First-principles data

Ca2Sb2O7 in C2/m; SevenNet-0 (machine-learned potential) (remark: without LO-TO splitting); highest phonon wavenumber at q = 0 (without LO–TO splitting) 795 cm⁻¹
Li4HgP2 in R-3m; GGA-PBEsol; electron band mass 0.45 mₑ
TaScO<sub>4</sub> in C2/c, No. 15; r²SCAN; ε(0) 26.4
Y<sub>3</sub>Se<sub>2</sub>SF<sub>3</sub> in R32, No. 155; optB86b-vdW; theoretical bandgap energy 1.56 eV
Cr<sub>3</sub>Si in Fm-3m, No. 225; r²SCAN (remark: doubtful); mean atomic volume 12.1 Å3/atom; vs expt.: Cr3Si (Pm-3n): volume 11.81 Å³/atom (diffraction)
Ta<sub>3</sub>MgB<sub>8</sub> in P6/mmm, No. 191; BLYP; mean atomic volume 9.6 Å3/atom
BeMgO<sub>2</sub> in Cm, No. 8; r²SCAN; average distance between Be and its 4 nearest neighbours 1.726 Å; average distance between Mg and its 4 nearest neighbours 1.921 Å
Cr<sub>4</sub>HfTi in F-43m, No. 216; GGA-PBEsol (remark: without LO-TO splitting); highest phonon wavenumber at q = 0 (without LO–TO splitting) 391 cm⁻¹
B<sub>6</sub>Sb<sub>5</sub>P in P31m, No. 157; r2SCAN+D3(BJ); mean atomic volume 16.6 Å3/atom
AuNiSr<sub>2</sub>P<sub>2</sub> in P-6m2, No. 187; WC; N(E) within ~0.2 eV of E<sub>F</sub> 0.427 states/eV per atom
wurtzite AlAs, uniaxially strained by -1.2% along [0001]; r²SCAN; strain energy E<sub>s</sub> 1.556 meV per atom; uniaxial tensile stress (negative in compression) -1.811 GPa
TaZr3C4 in Pm-3m; MACE-MPA-0 (machine-learned potential); mean atomic volume 12.6 Å3/atom
tetragonal copper nitroprusside (CuFeC<sub>5</sub>N<sub>6</sub>O), +1.2% equibiaxial strain in (001); GGA-PBEsol; maximum atom-resolved spin moment 0.659 μ_B; strain energy E<sub>s</sub> 3.068 meV per atom; average in-plane stress (σ<sub>xx</sub> + σ<sub>yy</sub>)/2 (tensile > 0) 2.063 GPa
Cd3BiI3 in Pm; BEEF-vdW; mean atomic volume 45.9 Å3/atom
Li5NBr2 in Immm, +1.12% shear strain between [010] and [100]; r²SCAN; strain energy E<sub>s</sub> 0.165 meV per atom; shear stress τ 0.275 GPa
Na<sub>4</sub>H<sub>2</sub>O<sub>2</sub>BrCl in Pm, No. 6; r2SCAN+D3(BJ); mean atomic volume 15.4 Å3/atom
SnBaTeO<sub>6</sub> in P-6c2, No. 188; SevenNet-l3i5 (machine-learned potential); elastic constant C<sub>44</sub> 24.65 GPa; ν<sub>H</sub> 0.313; isotropic aggregate V<sub>P</sub> 4.856 km s⁻¹; transverse acoustic velocity v<sub>T</sub> in polycrystalline form 2.534 km s⁻¹; Debye temperature derived from elastic moduli 331.3 K
Ag<sub>8</sub>ScZr in P4/m, No. 83; r²SCAN; mean atomic volume 17.8 Å3/atom
SnCa<sub>3</sub>Sr<sub>3</sub>S<sub>8</sub> in R-3m, No. 166; GGA-PBEsol; theoretical smallest direct gap 1.087 eV
Zn<sub>2</sub>Ti<sub>2</sub>C in R-3m, No. 166; GGA-PBEsol; E<sub>form</sub> -0.46 eV per atom
Mg3GeO in Pm-3m; SevenNet-0 (machine-learned potential) (remark: without LO-TO splitting); highest phonon wavenumber at q = 0 (without LO–TO splitting) 388 cm⁻¹
Sn<sub>2</sub>ZnCuBa<sub>2</sub> in P-6m2, No. 187; rSCAN; theoretical bandgap energy 0.00 eV
ZrSe5 in Cmcm, -0.8% uniaxial strain along [001]; PET-OMAD-S+D3(BJ) (machine-learned potential); mean atomic volume 23.4 Å3/atom
ZnCuSi in F-43m, on the lattice of AuCuSi; r²SCAN; intrinsic resistivity at 300 K 8.4 μΩ·cm
CrTaSiC<sub>3</sub> in P3m1, No. 156; PBEsol+SOC; net magnetization 0.29 μB/atom
InAl<sub>3</sub>Te<sub>4</sub> in I-42m, No. 121; r²SCAN (remark: doubtful: the cell and its end members may not have kept one structure); ΔH<sub>mix</sub> relative to InTe (I4/mcm) and AlTe (I4/mcm) 103.9 meV per atom
ZrCu<sub>4</sub>S<sub>4</sub> in I-42m, No. 121; LDA; electron band mass 0.59 mₑ
TlMoOCl<sub>4</sub> in C2, No. 5; optB86b-vdW+U; net magnetization 0.14 μB/atom
PbV2O6 in P-31m; GGA-PBEsol; E<sub>form</sub> -2.10 eV per atom; vs expt.: PbV2O6 (Pnma): formation enthalpy -1842 kJ/mol, or -2.121 eV/atom (room-temperature solution calorimetry)
BiLi<sub>2</sub>SbS<sub>4</sub> in P2/m, No. 10; LDA; electron band mass 0.26 mₑ
HgMg3Se3Te in P3m1, +2.4% biaxial strain in the (11-20) plane, other dimensions held; PET-OMat-S+D3(BJ) (machine-learned potential); lowest q = 0 optical phonon frequency ν<sub>opt</sub> (minus sign if imaginary) 24.83 cm⁻¹
NbTiHfN<sub>3</sub> in I4mm, No. 107; r²SCAN; N(E) within ~0.2 eV of E<sub>F</sub> 0.315 states/eV per atom